First-principles data

| compound | space group | functional | ΔE_f [eV atom⁻¹] | experiment |
|---|---|---|---|---|
| Y2RuO5 | C2/c | r2SCAN meta-GGA | -2.77 | - |
| CuFeO2 | I-4m2 | r2SCAN+U | -1.16 | CuFeO2 (R-3m): formation enthalpy = -127.3 kcal/mol (single crystal, 298 K) |
| ScIr2 | P63/mmc | r2SCAN meta-GGA | -0.83 | ScIr2 (Fd-3m): formation enthalpy = -198.9 kJ/mol, or -0.6872 eV/atom (powder, direct synthesis calorimetry) |
| wurtzite mercury sulfide | - | r2SCAN+rVV10 | -0.20 | HgS (P3121): formation enthalpy = -58.2 kJ/mol, or -0.302 eV/atom (298 K, red form) |
| Cu₂NiS₆W | P2₁, No. 4 | r2SCAN+rVV10 | -0.38 | - |
| O₆Ti₂W | P4₂/mnm, No. 136 | r2SCAN+U | -2.84 | - |
| Ba₄Hf₂Mn₂O₁₁ | P4₂/mmc, No. 131 | r2SCAN meta-GGA | -3.09 | - |
| Ge5Se4S | Cmcm | r2SCAN+rVV10 | -0.22 | - |
| AlN₃Ti₂ | Cmcm, No. 63 | r2SCAN meta-GGA | -1.67 | - |
| copper(I) selenide (Cu₂Se) | C2/m, No. 12 | r2SCAN+rVV10 | -0.09 | Cu2Se (α): formation enthalpy = -59.3 kJ/mol (298.15 K, direct synthesis calorimetry) |
| As₄Ba₃Fe₆O₂₀ | P-1, No. 2 | r2SCAN+U | -1.90 | - |
| AlGaO₅Pd | Pnnm, No. 58 | r2SCAN meta-GGA | -1.78 | - |